At the SevenNet-l3i5 (machine-learned potential) level, Pb₂HfNbO₆ (lead hafnium niobium oxide) (space group R3m, #160) shows a bulk modulus B of 131 GPa.

According to r²SCAN+rVV10, CaPb₂F₆ (calcium lead fluoride) (space group Immm, #71) has a volume of 15.8 Å^3/atom.

At the PBEsol level, intermetallic Pt₄Pb (space group I4/m, #87) (remark: without LO-TO splitting) shows an ω_max(Γ) of 150 cm^-1.

At the PET-OMat-S (machine-learned potential) level, B₄N₂PAs (space group P3m1, #156) shows a lowest zone-center optical phonon frequency (negative if imaginary) of 142.1 cm^-1.

According to TASK, Li3Lu2ScTe6 (space group P-31m) has a theoretical minimum direct band gap of 2.151 eV.

At the PBEsol level, KCd₂InTe₄ (potassium cadmium indium telluride) (space group I-42m, #121) shows a direction-averaged hole mass mh (harmonic mean) of 0.315 m_e, a C11 of 41.99 GPa, a C12 of 29.20 GPa, a C13 of 27.08 GPa, a C33 of 26.43 GPa and a C44 of -0.61 GPa.

According to PBEsol, Cu₂La₆SiGeSe₁₄ (space group P3, #143) (-3.6% strain along [1-100], no Poisson relaxation) has a strain energy per atom of 10.51 meV per atom and a longitudinal stress in uniaxial tension (+) or compression (−) of -3.910 GPa.

According to PET-OMat-S (machine-learned potential), Mn4Pd4Ge (space group I4/mmm) (remark: not the ground state) has a volume of 14.9 Å^3/atom.

According to r²SCAN, Pb₆S₅ (lead sulfide) (space group C2/m, #12) (ε_biax = +2% in the (001) plane, all other strains zero) (remark: without LO-TO splitting) has an ω_max(Γ) of 216 cm^-1.

According to HSE06, intermetallic Au₅Cu (space group P-62m, #189) (in the unit cell of Au₅Ag) has a theoretical band-gap energy of 0.00 eV.

According to HSE06, LaAu₂Si₂ (lanthanum gold silicide) (space group I4/mmm, #139) has an electronic density of states near the Fermi level (within about 0.2 eV) of 0.319 states/eV per atom.

As measured, HfZn2 (Fd-3m) has a volume of 16.34 Å³/atom (diffraction). At the WC level, intermetallic HfZn₂ (space group P-3m1, #164) shows a volume of 15.8 Å^3/atom.